First-principles data

LiGeBiTe$_3$ in P3m1, (11$\bar{2}$0)-oriented surface, 6.4 Å thick film by DFT (PBEsol) => electron affinity χ 4.19 eV
TiCu$_2$ in Cmcm by PET-OMAD-S (machine-learned potential) => ΔE$_f$ -0.12 eV atom⁻¹
Ga$_3$Al$_4$P$_7$ in Imm2, tin on the aluminum site (site 1 of 2), 1-in-8 replacement by DFT (PBEsol) => calculated largest gap near E$_F$ 1.220 eV, calculated E$_{gap}$ (HOMO-LUMO) 0.000 eV
ordered GaTe$_{0.25}$S$_{0.75}$ in Cm, iodine on the sulfur site (site 1 of 3), 1-in-12 replacement by HSE06+D3(BJ) => substitutional energy 2.11 eV
K$_{17}$CaSe$_{18}$ in Cm by HSE06 hybrid DFT => calculated largest gap near E$_F$ 0.905 eV, calculated E$_{gap}$ (HOMO-LUMO) 0.000 eV
In$_4$SbTe$_3$ in I4/mmm by r2SCAN meta-GGA => unit-cell edge length a 6.198 Å, lattice parameter c 12.32 Å, ρ$_{calc}$ 6.763 g/cm^3, avg. NN distance r$_{NN}$ 3.060 Å, minimum nearest-neighbour distance 3.021 Å
Pd$_4$Ag in C2/m, copper on the palladium site (next to 4 Ag and 8 Pd), 1-in-28 replacement by r2SCAN+D3(BJ) => density of states N(E) averaged over approximately E$_F$ ± 0.4 eV 1.305 states/eV per atom
wolframite-type indium orthotantalate, niobium on the tantalum site, 1-in-4 replacement by DD-r2SCANH => calculated largest gap near E$_F$ 6.040 eV, calculated E$_{gap}$ (HOMO-LUMO) 6.040 eV
Mn$_2$ZnC in R$\bar{3}$m by DFT (PBEsol) => density of states N(E) averaged over approximately E$_F$ ± 0.4 eV 0.698 states/eV per atom, spin polarisation near the Fermi level 4.72 %, largest on-site spin moment 1.833 μB
Cd$_3$Se$_2$Te in Imm2, sulfur on the selenium site, 1-in-10 replacement by HSE06 hybrid DFT (remark: doubtful: it includes the strain energy of another functional's geometry) => substitutional energy 0.03 eV
calcium orthosilicate in C2/c by DFT (PBEsol) => V/N 13.4 Å^3/atom [expt.: Ca2SiO4 (P21/c): volume 12.38 Å³/atom (diffraction)]
MgH$_4$O$_2$I$_2$ in C2/m, tellurium on the iodine site, 1-in-6 replacement by r2SCAN meta-GGA => calculated largest gap near E$_F$ 2.700 eV, calculated E$_{gap}$ (HOMO-LUMO) 0.619 eV
Ag5AuSn2 in Amm2 by r2SCAN meta-GGA (remark: doubtful: the cell and its end members may not have kept one structure) => enthalpy of mixing ΔH$_{mix}$ from the Cmcm end members Au$_3$Sn and Ag$_3$Sn -6.532 meV/atom
Sr$_2$IrNi$_3$Sn$_4$ in P$\bar{4}$m2, cobalt on the nickel site (4-fold site), 1-in-12 replacement by DFT (PBEsol) => density of states N(E) averaged over approximately E$_F$ ± 0.4 eV 0.598 states/eV per atom
CuCoS$_2$, (11$\bar{2}$0)-oriented film, ≈12-Å-thick layer with the outermost Co substituted by Zn, indices in the ordered crystal's lattice basis by HSE06 hybrid DFT => calculated band gap 0.00 eV
ordered In$_{0.25}$Ga$_{0.75}$P$_{0.75}$As$_{0.25}$ in Cm, antimony on the phosphorus site (site 2 of 4), 1-in-12 replacement by PBE0 => calculated largest gap near E$_F$ 2.229 eV, calculated E$_{gap}$ (HOMO-LUMO) 2.229 eV